Computed values

KI [Fm-3m] / optB88-vdW / vL: 2.68 km/s / transverse sound velocity vt: 1.48 km/s / Debye temperature θD: 131 K [lab value: longitudinal speed of sound 2.57 km/s (298 K), transverse speed of sound 1.375 km/s (rock salt, single crystal, 300 K, Hill average of single-crystal constants, ultrasonic pulse), Debye temperature 132 K (rocksalt, calorimetric, low-temperature limit)]
Rb2AgVS4 [No. 70] / revPBE / mean atomic volume: 32.3 A^3/atom [lab value: volume 28.16 Å³/atom (diffraction)]
B1 iron(II) oxide / r2SCAN+U, Reuss's bound at 300 K / B0: 137 GPa [lab value: bulk modulus 153 GPa (wüstite, 298 K, isothermal, K' fixed at 4)]
thio-LISICON Li4GeS4, at the r²SCAN equilibrium geometry / G0W0@PBE / computed smallest direct gap: 4.36 eV [lab value: band gap 4.13 eV (orthorhombic)]
Th3P4-type La3S4 / rVV10 / shear modulus of a randomly oriented polycrystal: 26.9 GPa / isotropic modulus of elasticity E: 72.2 GPa / isotropic Poisson's ratio: 0.344 / C11: 112 GPa / C12: 59.8 GPa / C13: 59.8 GPa
rock-salt europium monoxide / HSE06 / static relative permittivity: 47.7 [lab value: static permittivity 23.9]
CsGdCdSe3 [No. 63] / BLYP / formation energy: -1.43 eV atom⁻¹
chalcopyrite copper aluminum diselenide [No. 122] / SCAN / mean atomic volume: 21.5 A^3/atom [lab value: volume 21.54 Å³/atom (diffraction)]
PbFeO(BO3) [No. 62] / BLYP / spin moment per Fe atom: 3.51 μ_B
Be4Si2O7(OH)2 [No. 36] / r2SCAN+D3 / mean atomic volume: 8.7 A^3/atom [lab value: volume 8.94 Å³/atom (diffraction)]
boron carbide [No. 8] / BLYP / static relative permittivity: 7.7 [lab value: B4C (rhombohedral, R-3m): static permittivity 10]
fcc calcium [No. 225] / r2SCAN+D4 / vL: 4.51 km/s / transverse sound velocity vt: 2.40 km/s / Debye temperature θD: 219 K [lab value: longitudinal speed of sound 4180 m/s (α (Cu type, fcc)), transverse speed of sound 2210 m/s, or 2.21 km/s (fcc (A1), 348 K), Debye temperature 219 K]
GdRh2Si2 [No. 139] / r2SCAN / cell length a: 4.051 angstrom / c lattice constant: 10.015 angstrom [lab value: a = 4.042, c = 9.986 Å (ThCr2Si2-type tetragonal, powder X-ray diffraction)]
Na2Ga2GeS6 [Fdd2], on the r2SCAN structure / G0W0@r2SCAN, plus r2SCAN's shift by spin-orbit coupling / computed smallest direct gap: 4.54 eV [lab value: band gap 3.1 eV]
rhombohedral perovskite cesium germanium iodide / r2SCAN0 / cell length a: 8.428 angstrom / c lattice constant: 10.896 angstrom [lab value: a = 8.358, c = 10.61 Å (293 K, diffraction)]
1T-TiTe2 [P-3m1] / r2SCAN / cohesive energy: 3.90 eV atom⁻¹ [lab value: cohesive energy 3.84 eV per atom (heats of formation)]